First-principles data

Pt2NI (space group P-4m2) by r2SCAN meta-GGA → crystal density 11.69 g/cc, average nearest-neighbour interatomic distance 2.230 Å, a-axis length 3.419 Å
trigonal tellurium (space group P3₂21, No. 154), -1.6% [11̄00] uniaxial strain by DFT (PBEsol) (remark: without LO-TO splitting) → top zone-centre optical mode 125 cm⁻¹ [experimental value: unstrained Te (P3221): highest zone-centre phonon = 142 cm⁻¹ (Raman)]
α-quartz GeO2 (space group P3221), +1.5% uniaxial strain along [1-100], other dimensions held by SevenNet-0 (machine-learned potential) → strain-induced change in total energy 0.553 meV/atom, uniaxial stress (+ tensile, − compressive) 0.818 GPa
ordered Ga₀.₅Sc₀.₅BN₂ (space group Cm, No. 8), lattice parameters set to GaAlB₂N₄ values by DFT (PBEsol) → average nearest-neighbour interatomic distance 1.646 Å, Sc-site bond length averaged over the 4 nearest neighbours 1.938 Å
CsCl-type ZnAg by r2SCAN meta-GGA → mean atomic volume 15 Å³/atom [experimental value: volume = 15.72 Å³/atom (diffraction)]
KLaCd₂O₄ (space group P4/mmm, No. 123), +0.5% [100] uniaxial strain by SevenNet-0 (machine-learned potential) → mean atomic volume 17 Å³/atom
K₂HgF₄ (space group I4/mmm, No. 139) by DFT-LDA → electron effective mass 0.63 m_0
BaGa₅ (space group P6/mmm, No. 191) by DFT (PBEsol) → formation energy per atom -0.3 eV/atom
KScSn2O6 (space group P4/mmm) by SevenNet-l3i5 (machine-learned potential) → mean atomic volume 13 Å³/atom
hexagonal close-packed nickel, -0.8% [11̄00] uniaxial strain by DFT (PBEsol) (remark: doubtful) → Fermi velocity averaged over the Fermi surface 1.991 10⁵ m/s
ordered Sc₀.₂₅In₀.₂₅Al₀.₅N (space group P3m1, No. 156), pressurized to 3 GPa by DFT (PBEsol) → calculated band gap Eg 1.6 eV
NaBi₂ (space group Fd3̄m, No. 227) by SevenNet-0 (machine-learned potential) → bulk modulus B0 26 GPa
TiTaCSi (space group R3m, No. 160) by DFT (PBE) → DOS within ~0.2 eV of EF 0.588 states/eV per atom, Fermi velocity averaged over the Fermi surface 4.359 10⁵ m/s
MnFe3 (space group Cmmm) by r2SCAN meta-GGA → DOS within ~0.2 eV of EF 0.646 states/eV per atom, Fermi velocity averaged over the Fermi surface 3.713 10⁵ m/s, spin polarization near EF 34.19 %, maximum local spin moment 2.519 μ_B
NaI (sodium iodide) (space group Cmmm, No. 65) by r2SCAN+D4 (remark: doubtful: it relaxed to a cell whose proportions differ from the given one's by over 8%) → mean atomic volume 36 Å³/atom [experimental value: NaI (Fm-3m): volume = 33.90 Å³/atom (diffraction)]
ordered ZnS₀.₅Se₀.₅ (space group P4̄m2, No. 115), (001) biaxial strain, ε = +0.5% by DFT (PBE) → electron effective mass 0.13 m_0